Simulation summary

| compound | space group | case | method | volume [Å³/atom] | experiment |
|---|---|---|---|---|---|
| ZrTiO$_4$ | C2/m | +0.75% biaxial strain in the (010) plane | PBEsol | 13.3 | - |
| CdZn$_4$SeTe$_4$ | R-3m | - | LDA | 22.2 | - |
| A15 V$_3$Ge | Pm-3n | +3% uniaxial strain along [111] | PET-OMAD-S (machine-learned potential) | 13.1 | unstrained V3Ge (Pm-3n): volume = 13.69 Å³/atom (diffraction) |
| InGa2Al2P5 | R3m | -1.5% biaxial strain in the (11-20) plane | PET-MAD-S 1.6 (machine-learned potential) | 21.0 | - |